## MgPtCuIn (F-43m)
DFT-r2SCAN results
E_form: -0.5 eV atom⁻¹

## CsCuCl2 (R-3m)
r2SCAN+rVV10 results
calculated band gap Eg: 3.3 eV

## MnFe3Ge2O8 (R3m)
DFT-r2SCAN results
calculated band gap Eg: 0.7 eV

## LiAgO2 (Imm2)
DFT-HSE06 results
calculated min. direct gap: 2.28 eV

## Pt4CuAl3 (Im-3m)
DFT-r2SCAN results
V/N: 14 Å³ per atom

## Rb2KAu7 (P-3m1)
DFT-r2SCAN results
volumetric mass density: 10.02 g/cm^3
signed distance to the hull of all other phases (positive above): 28 meV per atom
atomisation energy per atom: 2.92 eV atom⁻¹
density of states at the Fermi energy: 0.29 per eV per atom

## RbLuS2 (R-3m)
r2SCAN+rVV10 results
magnetic moment: 0.0 μB/atom

## CaIr2O4 (P2/m)
r2SCAN+rVV10 results
volumetric mass density: 9.39 g/cm^3
atomisation energy per atom: 5.50 eV atom⁻¹

## Na2PuF6 (P-3)
DFT-r2SCAN results
volumetric mass density: 5.99 g/cm^3
signed distance to the hull of all other phases (positive above): -48 meV per atom
atomisation energy per atom: 4.74 eV atom⁻¹

## Cs3HgBr5 (Pnma)
DFT-HSE06 results
calculated band gap Eg: 3.4 eV

## VIr3Ge4 (Pm)
DFT-r2SCAN results
shear modulus G: 71 GPa
tensile modulus: 186 GPa

## α-P3N5 (C2/c)
DFT-PBE results
E_form: -0.3 eV atom⁻¹
experiment: P3N5 (phase not stated): formation enthalpy -70.4 kcal/mol (from red P)

## LiScS2 (R-3m)
HSE06, on r2SCAN's cells results
ΔEg^HSE06 (in-plane strain ε = +1%): 98 meV

## CaAu5In (I-4m2)
DFT-r2SCAN results
E_form: -0.5 eV atom⁻¹

## Ra2TiPoO6 (Fm-3m)
r2SCANh results
E_form: -2.6 eV atom⁻¹

## KAl2Ge2 (I4/mmm)
DFT-r2SCAN results
E_form: -0.2 eV atom⁻¹

## AlOCl (Pmmn)
DFT-HSE06 results
calculated band gap Eg: 7.3 eV

## FeScO2(OH)2 (Fdd2)
DFT-r2SCAN results
calculated band gap Eg: 1.9 eV

## RbCaBi (P4/nmm)
DD-r2SCANH with spin-orbit coupling results
DD-r2SCANH minimum direct gap minus fundamental gap: 0.05 eV

## Na6Ni3Sn7O20 (Pm)
r2SCAN+U results
V/N: 12 Å³ per atom

## ZnIn2S4 (R-3m), no spin
r2SCAN+rVV10 results
V/N: 23 Å³ per atom
experiment: ZnIn2S4 (R3m): volume 22.65 Å³/atom (diffraction)

## KNaAg2O4 (Pmmn)
DFT-r2SCAN results
magnetic moment: 0.0 μB/atom

## Ag2Cu2O5 (P4_2/m)
DFT-r2SCAN results
calculated band gap Eg: 0.0 eV

## AgMn2FeSe4 (Pmn2_1)
DFT-r2SCAN results
E_form: -0.6 eV atom⁻¹

## YCo4Cu (Cmmm)
DFT-r2SCAN results
magnetic moment: 1.0 μB/atom

## Tl4(CO3)Cl2 (Pmm2)
r2SCAN+rVV10 results
V/N: 22 Å³ per atom

## Cu2V2O7 (Fdd2)
DFT-HSE06 results
calculated min. direct gap: 3.51 eV

## MoF3 (Pnma)
DFT-HSE06 results
V/N: 15 Å³ per atom
experiment: MoF3 (Pm-3m): volume 14.81 Å³/atom (diffraction)

## LaRh3Si2 (P6/mmm)
DFT-PBEsol results
V/N: 16 Å³ per atom

## Na2UF6 (P-1)
r2SCAN+U results
volumetric mass density: 5.71 g/cm^3
experiment: Na2UF6 (α, disordered fluorite type, Fm-3m): density 5.08 g/cm³ (X-ray density, X-ray diffraction)

## Sr3La2Pb3 (P6_3/mcm)
DFT-r2SCAN results
volumetric mass density: 6.33 g/cm^3
signed distance to the hull of all other phases (positive above): 43 meV per atom
atomisation energy per atom: 3.44 eV atom⁻¹
density of states at the Fermi energy: 0.17 per eV per atom

## (NO2)VF6 (Cmmm)
r2SCAN+rVV10 results
calculated band gap Eg: 3.5 eV